According to MACE-MPA-0 (machine-learned potential), InAl2N3 (Cm) has a cell volume per atom of 12.2 Å³/atom.
At the MACE-MPA-0 (machine-learned potential) level, TiNbO4 (I-4m2) shows a cell volume per atom of 12.5 Å³/atom.
According to vdW-DF-C09, InGaAl2O6 (Cm) has a cell volume per atom of 10.9 Å³/atom.
According to DFT-PBEsol, TaNbMo2Ir4Si4 (Pm) has a cell volume per atom of 14.3 Å³/atom.
According to DFT-PBEsol, Si3Ge2Sn (P3m1) has a cell volume per atom of 23.2 Å³/atom.
At the DFT-PBEsol level, Cu (Fm-3m) shows a cell volume per atom of 11.4 Å³/atom. Experimentally, it has a volume of 11.79 Å³/atom (293 K, diffraction).
At the DFT-PBEsol level, gallium niobate (C2/m) shows a cell volume per atom of 12.5 Å³/atom. Experiment gives GaNbO4 (C2) a volume of 12.59 Å³/atom (diffraction).
According to PET-OMAD-S (machine-learned potential), In3Ga2PAs4 (Imm2) has a cell volume per atom of 25.4 Å³/atom.
At the DFT (LDA) level, CaSn3Te4 (Pm-3m) shows a cell volume per atom of 30.9 Å³/atom.
At the GFN1-xTB (tight binding) level, SiGe5C6 (P31m) shows a cell volume per atom of 12.2 Å³/atom.
At the WC level, rock-salt hafnium nitride shows a cell volume per atom of 11.5 Å³/atom. Measurements on it find a volume of 11.53 Å³/atom (diffraction).
At the DFT-PBE level, AlGa3As4 (Pm-3m) shows a cell volume per atom of 19.4 Å³/atom.
According to EAM (force field), AgPt (P4/mmm) has a cell volume per atom of 15.3 Å³/atom.
According to AM05, B3 silver bromide has a cell volume per atom of 30.3 Å³/atom. In experiments on AgBr (Fm-3m), the volume is 24.07 Å³/atom (diffraction).
According to MACE-MPA-0 (machine-learned potential), Ga3Sc2AlP6 (P31m) has a cell volume per atom of 22.8 Å³/atom.
At the DFT (r2SCAN) level, InP (I-4m2) shows a cell volume per atom of 25.8 Å³/atom. Measurements on InP (F-43m) find a volume of 25.41 Å³/atom (diffraction).
According to rev-vdW-DF2, BAs (P63/mmc) has a cell volume per atom of 18.3 Å³/atom. As measured, BAs (F-43m) has a volume of 13.63 Å³/atom (diffraction).
According to PET-OMat-S (machine-learned potential), tetratin triphosphide (R-3m) has a cell volume per atom of 24.3 Å³/atom.
According to SevenNet-0 (machine-learned potential), HfZrTiNi3Sn3 (Cm) has a cell volume per atom of 18.7 Å³/atom.
At the DFT (LDA) level, A7 P (R-3m) shows a cell volume per atom of 15.0 Å³/atom. When P (Cmce) is measured, the volume is 19.03 Å³/atom (293 K, diffraction).
At the PBE+D3(BJ) level, antimony phosphide (P21) shows a cell volume per atom of 22.9 Å³/atom.
At the DFT-PBEsol level, Si3C5 (P-43m) shows a cell volume per atom of 9.2 Å³/atom.
According to SevenNet-l3i5+D3(BJ) (machine-learned potential), Rb2KAsCl3F3 (Fmm2) has a cell volume per atom of 25.1 Å³/atom.
According to PET-OMat-S+D3(BJ) (machine-learned potential), Cd4HgS5 (R3m) has a cell volume per atom of 25.3 Å³/atom.
At the DFT-PBE level, rock-salt SrS (Fm-3m) shows a cell volume per atom of 27.8 Å³/atom. Experimentally, it has a volume of 27.27 Å³/atom (diffraction).
At the Stillinger-Weber (force field) level, ZnHgSTe (P3m1) shows a cell volume per atom of 26.6 Å³/atom.
According to DFT-PBEsol, YCo2Au2As2 (Pm) has a cell volume per atom of 16.4 Å³/atom.
At the PET-OMAD-S (machine-learned potential) level, Cd4ZnSe5 (Cm) shows a cell volume per atom of 26.9 Å³/atom.
According to SevenNet-l3i5 (machine-learned potential), SnPb3Se2Te2 (I4/mmm) has a cell volume per atom of 32.2 Å³/atom.
At the PET-OMat-S (machine-learned potential) level, CaAg (Cmcm) shows a cell volume per atom of 27.4 Å³/atom. In the lab, it shows a volume of 27.22 Å³/atom (diffraction).
At the DFT-PBE level, TiMo2 (Fmmm) shows a cell volume per atom of 15.9 Å³/atom.
According to PET-OMAD-S (machine-learned potential), TlBiS2 (R-3m) has a cell volume per atom of 26.1 Å³/atom. Experiment gives it a volume of 26.59 Å³/atom (295 K, diffraction).